{"formula": "Mg6AlB3S12", "sg": "Pm", "xc": "PET-MAD-S 1.6 (machine-learned potential)", "shear modulus (VRH average) [GPa]": 28.48, "Hill-averaged Young's modulus [GPa]": 73.39, "max. Γ phonon freq. (computed cell) [cm⁻¹]": 823.6, "mixing enthalpy with respect to Pnnm Mg3B2S6 and Pnnm Mg3Al2S6 [meV atom⁻¹]": 9.831, "Poisson's ratio (Hill)": 0.289, "polycrystalline longitudinal sound velocity [km s⁻¹]": 6.390}
{"formula": "ordered Mg0.25Zn0.75O(010) slab", "sg": "Cm", "case": "6.5-Å-thick slab", "xc": "PET-MAD-S 1.6 (machine-learned potential)", "E_surf [J/m²]": 1.25}
{"formula": "ordered W0.5Mo0.5Se2", "sg": "P-6m2", "case": "Sb-for-W substitution (SbW), 1-in-4 replacement", "xc": "HSE06", "M_tot per cell [Bohr magnetons]": 1, "largest on-site spin moment [Bohr magnetons]": 0.263}
{"formula": "HfPdSi", "sg": "Pnma", "case": "neutral native Si interstitial (Si(i)), calculated in a cell of 24 atoms", "xc": "rSCAN", "calculated ε(lowest unoccupied) − ε(highest occupied) [eV]": 0.000}
{"formula": "Co3RuSi8", "sg": "Pm-3m", "xc": "LDA", "ΔE_f [eV/atom]": -0.53}
{"formula": "ordered Hf0.5Ti0.5Se2", "sg": "C2/m", "case": "two-dimensional crystal, 2L", "xc": "r²SCAN+rVV10", "ionization potential [eV]": 5.61}
{"formula": "Zn3STe2", "sg": "P3m1", "case": "(11-20) surface, 8.3 Å film", "xc": "HSE06@PBE", "calculated smallest direct gap [eV]": 2.706}
{"formula": "cubic AlN(110) slab", "sg": "F-43m", "case": "7.7-Å-thick slab", "xc": "RPBE", "remark": "doubtful: it includes the strain energy of another functional's geometry", "E_surf [J/m²]": 2.34}
{"formula": "Fe2S3(0001) slab", "sg": "R-3c", "case": "4.7-Å-thick slab", "xc": "SevenNet-0 (machine-learned potential)", "E_surf [J/m²]": 0.70}
{"formula": "Ni4GeSi3", "sg": "R3", "case": "Ag substituting for Ni (next to 1 Ge, 6 Ni and 6 Si), 1 in 16", "xc": "LDA", "remark": "doubtful: it includes the strain energy of another functional's geometry", "ΔE_sub [eV]": 2.42}
{"formula": "ordered Ga0.4Al0.6As(11-20) slab", "sg": "R3m", "case": "4.1-Å-thick slab", "xc": "PBE", "ionization potential [eV]": 5.45}
{"formula": "CaZn3Cu2", "sg": "P6/mmm", "xc": "PET-MAD-S 1.6 (machine-learned potential)", "shear modulus (VRH average) [GPa]": 37.27, "Hill-averaged Young's modulus [GPa]": 96.10, "elastic tensor component C11 [GPa]": 110.8, "elastic tensor component C12 [GPa]": 43.47, "elastic tensor component C13 [GPa]": 62.84, "elastic tensor component C33 [GPa]": 135.4}
{"formula": "rhombohedral Bi2Se3", "sg": "R-3m", "case": "two-dimensional crystal, 2L", "xc": "PBE", "hole effective mass (harmonic mean over directions) [m₀]": 0.429}
{"formula": "Pt3Pd2", "sg": "C2/m", "case": "Ni-for-Pd substitution (NiPd), 1-in-12 replacement", "xc": "PET-OMat-S (machine-learned potential)", "ΔE_sub [eV]": -0.01}
{"formula": "SnSi2O6", "sg": "C2/c", "case": "(001) surface, 7.7 Å film", "xc": "LDA", "vacuum work function [eV]": 7.49}
{"formula": "ordered Sn0.25Ge0.75", "sg": "P63mc", "case": "neutral vacancy on the Ge sublattice (VGe) (next to 4 Ge), 32-atom simulation cell, Sn-rich chemical potentials", "xc": "PBE", "remark": "doubtful: it includes the strain energy of another functional's geometry", "E_f [eV]": 0.77}
{"formula": "K5Sr2As3", "sg": "I4/mmm", "xc": "PBEsol", "B_0 [GPa]": 20}
{"formula": "BN", "case": "O-for-N substitution (ON) in a sheet, 1-in-16 replacement", "xc": "HSE06", "calculated maximum bandgap in the neighbourhood of the Fermi energy [eV]": 5.781, "calculated ε(lowest unoccupied) − ε(highest occupied) [eV]": 0.000, "M_tot per cell [Bohr magnetons]": 1, "largest on-site spin moment [Bohr magnetons]": 0.007}
{"formula": "HfAl3", "sg": "C2/m", "case": "neutral vacancy on the Al sublattice (VAl) (site 2 of 3), calculated in a cell of 32 atoms", "xc": "PBEsol", "density of states within about 0.4 eV of the Fermi energy [states/eV per atom]": 0.312}
{"formula": "Ga2AlN3", "sg": "Immm", "case": "Ti-for-Ga substitution (TiGa), 1-in-10 replacement", "xc": "HSEsol", "calculated maximum bandgap in the neighbourhood of the Fermi energy [eV]": 1.581, "calculated ε(lowest unoccupied) − ε(highest occupied) [eV]": 1.089, "M_tot per cell [Bohr magnetons]": 1, "largest on-site spin moment [Bohr magnetons]": 0.866, "measured": "Ga2AlN3 (alloy, P63mc): band gap = 4.09 eV (film, photoluminescence peak)"}
{"formula": "YScNb2O8", "sg": "P2", "xc": "r²SCAN", "calculated bandgap energy [eV]": 4.05}
{"formula": "β-brass (CuZn)", "sg": "Pm-3m", "case": "(110) slab, 4.2-Å-thick slab", "xc": "LDA", "remark": "doubtful: it includes the strain energy of another functional's geometry", "E_surf [J/m²]": 1.52}
{"formula": "scheelite-type PbWO4", "sg": "I41/a", "xc": "PBEsol", "volume [A^3/atom]": 14.8, "measured": "volume = 14.99 Å³/atom (290 K, diffraction)"}
{"formula": "NaCl-type BaSe(001) slab", "case": "9.8-Å-thick slab", "xc": "SevenNet-l3i5 (machine-learned potential)", "E_surf [J/m²]": 0.27}